Simulation summary

Crystal; Space group; Case; Functional; Remark; Result; experiment
monoclinic Mo6 Nb2 W1; C2/m, no. 12; (110) facet, thickness t = 8.4 Å; DFT (r2SCAN); -; work function 3.97 eV; -
orthorhombic Ni1 Rb2 S2; Immm, no. 71; (010) facet, thickness t = 10.7 Å; BLYP+U; doubtful: it includes the strain energy of another functional's geometry; surface energy 0.55 J/m2; -
tetragonal Cl6 K2 Nb1; P4/mnc, no. 128; neutral Cl vacancy (1-fold site), 36-atom simulation cell; DFT (r2SCAN); -; density of states within about 0.4 eV of the Fermi level 0.807 states/eV per atom; -
monoclinic Al2 Ga1 Te3; C2/m, no. 12; nanosheet, layer number N = 1; DFT (LDA); -; electron affinity 3.28 eV; -
hexagonal Ag1 Al3 Ge2 Y3; P-62m, no. 189; (10-10) facet, thickness t = 6.0 Å; DFT (PBEsol); -; surface energy 1.26 J/m2; -
tetragonal Co1 Ti4 Zn3; P4/mmm, no. 123; neutral Co-on-Zn antisite defect (next to 8 Ti and 6 Zn), 32-atom simulation cell; DFT (r2SCAN); doubtful; spin polarisation near the Fermi level 36.37 %; -
Ag1 Ba1 Cu1 Sb2; -; (100) surface slab, film thickness ~7 Å, plane indexed on the ordered lattice, Au replacing the outermost Cu atoms; hybrid DFT (HSE06); -; work function 4.13 eV; -
monoclinic Mo1 S2 Se1 Te1 V1; Pm, no. 6; -; rev-vdW-DF2; -; volume 20.1 Å³/atom; -
trigonal C2 Ti1 W1; P31m, no. 157; Mn substituting for Ti (3-fold site), 1 out of 9; DFT (LDA); doubtful: it includes the strain energy of another functional's geometry; substitution energy 0.98 eV; -
Ni6SiS2; I4mm; (100) surface, 6.9 Å film; hybrid DFT (HSE06); doubtful: it includes the strain energy of another functional's geometry; surface energy 1.12 J/m2; -
monoclinic ordered Ba0.5Sr0.5In2O4; Pm, no. 6; -; hybrid DFT (HSE06); -; "median energy of the optical transitions 10.27 eV; energy of mixing from BaIn2O4 and SrIn2O4 in the P21/m structure 5.663 meV/atom"; -
orthorhombic S2 Sn1 Sr1; Pmc21, no. 26; P substituting for S (next to 4 Sn and 2 Sr), 1 out of 16; DFT (PBEsol); -; "lattice constant a 4.119 Å; lattice constant b 4.187 Å; lattice constant c 11.85 Å; mean distance from the doped site to its 6 nearest neighbours 2.870 Å; change in volume per atom -0.306 %"; -
rhombohedral O3 Te1; R-3c, no. 167; -; DFT (PBEsol); -; "onset of strong absorption (10 per μm) 2.431 eV; reflectance at 589 nm 21.46 %; refractive index at 589 nm 2.697; extinction coefficient at 589 nm 0.262; refractive index at 193 nm 2.000; extinction coefficient at 193 nm 0.461"; -
orthorhombic Cu2 Mg1 S2 Se2 Si1; Fmm2, no. 42; -; DFT (PBEsol); -; mean electron mass 0.18 m_e; -
La2TiRh4Si3; C222; As substituting for Si (4-fold site), 1 in 9; SOGGA; -; density of states within about 0.4 eV of the Fermi level 0.671 states/eV per atom; -
orthorhombic Ag1 In1 Se2; Pna21, no. 33; (010) facet, thickness t = 12.8 Å; TASK; -; electron affinity 4.03 eV; -
RhPtNi2; I-4m2; -; optB88-vdW; -; net moment 0.34 μB/atom; -
rhombohedral Co3 Ni3 Pd1; R3, no. 146; -; r2SCAN+rVV10; -; "density of states within about 0.4 eV of the Fermi level 0.978 states/eV per atom; spin polarisation near the Fermi level -73.76 %; largest spin moment on one atom 2.012 μB"; -
M'-YTaO4; P2/c; Sn substituting for Y, 1 in 4; hybrid DFT (HSE06); doubtful: the k-mesh, or the interpolation on it, may be too coarse; "net spin moment of the cell 0.250 μB; largest spin moment on one atom 0.112 μB"; -
monoclinic ordered InAs0.2Sb0.8; Cm, no. 8; neutral In vacancy (site 2 of 5), 30 atoms per supercell, pure elements as reference; SevenNet-l3i5 (machine-learned potential); -; defect formation energy 1.02 eV; -
Sr2GaNbO6; I4/m; (100) surface, 11.1 Å film; hybrid DFT (HSE06); -; computed band gap 4.35 eV; bulk Sr2GaNbO6 (I4/m): band gap = 3.8 eV (powder, diffuse reflectance)
cubic Mn3 Pt1; Pm-3m, no. 221; (111) facet, thickness t = 6.2 Å; mBEEF; -; computed band gap 0.00 eV; bulk Mn3 Pt1 (cubic L1_2, Pm-3m): band gap = 0 eV (metallic, no gap)
In2Bi2Se5; P-3m1; Pb substituting for In, 1 in 14; HSE06+D3(BJ); doubtful: it includes the strain energy of another functional's geometry; substitution energy -0.33 eV; -
CoNi4; I4/m; (110) surface, 3.9 Å film; MACE-MPA-0 (machine-learned potential); -; surface energy 2.50 J/m2; -
tetragonal ordered SrZr0.5Ti0.5O3; I4/m, no. 87; (100) facet, thickness t = 11.2 Å; DFT (r2SCAN); -; electron affinity 2.96 eV; -
monoclinic Bi1 Ge2 Sb3 Te8; Cm, no. 8; -; DFT (LDA); doubtful: it includes the strain energy of another functional's geometry; energy of mixing from GeSb2Te4 and GeBi2Te4 in the R3m structure 0.984 meV/atom; -
Cu2MoSe4; P-42m; sheet, 2 layers; rev-vdW-DF2; -; electron affinity 4.52 eV; -
orthorhombic Ag1 Ga1 Sc1; Immm, no. 71; (100) facet, thickness t = 8.9 Å; SevenNet-0 (machine-learned potential); -; surface energy 1.08 J/m2; -
orthorhombic Cl2 Li1 O4 Sb3; Amm2, no. 38; (110) facet, thickness t = 7.5 Å; SevenNet-0 (machine-learned potential); -; surface energy 0.23 J/m2; -
hexagonal Au1 Bi2 Mg6; P-62m, no. 189; neutral Mg-on-Bi antisite defect, 27-atom simulation cell; hybrid DFT (HSE06); -; density of states within about 0.4 eV of the Fermi level 0.238 states/eV per atom; -
Y3Pt4Ge4; C2/m; neutral Ge vacancy (3-fold site), 33-atom cell; hybrid DFT (HSE06); -; density of states within about 0.4 eV of the Fermi level 0.276 states/eV per atom; -
tetragonal Ag1 Cl5 K4; I4, no. 79; (100) facet, thickness t = 19.1 Å; N12-SX; -; computed band gap 4.26 eV; -